1. CuRuTa (I4mm): PET-MAD-S 1.6 (machine-learned potential) elastic constant C44 89.69 GPa, Poisson's ratio (Hill average) 0.344
2. chalcopyrite AgAlSe₂, +2% axial strain in the [100] direction: DFT-PBEsol lowest optical phonon at the zone centre (negative if imaginary) 23.57 cm⁻¹
3. orthorhombic PW, (010) plane strained biaxially by -1%: r2SCAN-L volume 14.6 Å³/atom; vs experimental value: unstrained PW (Pnma): volume = 14.39 Å³/atom (diffraction)
4. CdMg₄Te₅ (R3m): PBE0+SOC calculated smallest direct gap 2.928 eV
5. SnGe3O6 (R3), at 0.5 GPa: rVV10 lowest optical phonon at the zone centre (negative if imaginary) 123.2 cm⁻¹
6. Mg4ZnS2SeTe2 (Cm): DFT-PBEsol static permittivity 8.5
7. Ag₂MgS₄Sn (I4̄2m): AM05 mean electron mass 0.15 m_e
8. BPd₂ (Pnnm), (100) plane strained biaxially by -1.2%: DFT-PBEsol calculated band gap 0.00 eV
9. AlAuTiZn (Pmmm), in the TiAuZnGa lattice: hybrid DFT (HSE06) calculated band gap 0.00 eV
10. Ag5Sn (P-62m), -2% biaxial strain in the (0001) plane: DFT (r2SCAN) lowest optical phonon at the zone centre (negative if imaginary) 57.11 cm⁻¹
11. CoCuNi (P3m1): DFT (r2SCAN) lowest optical phonon at the zone centre (negative if imaginary) 103.3 cm⁻¹
12. Rb2SrCd2S4 (C2/m): rev-vdW-DF2 (remark: doubtful) hole mass (harmonic mean over directions) 1.092 m_e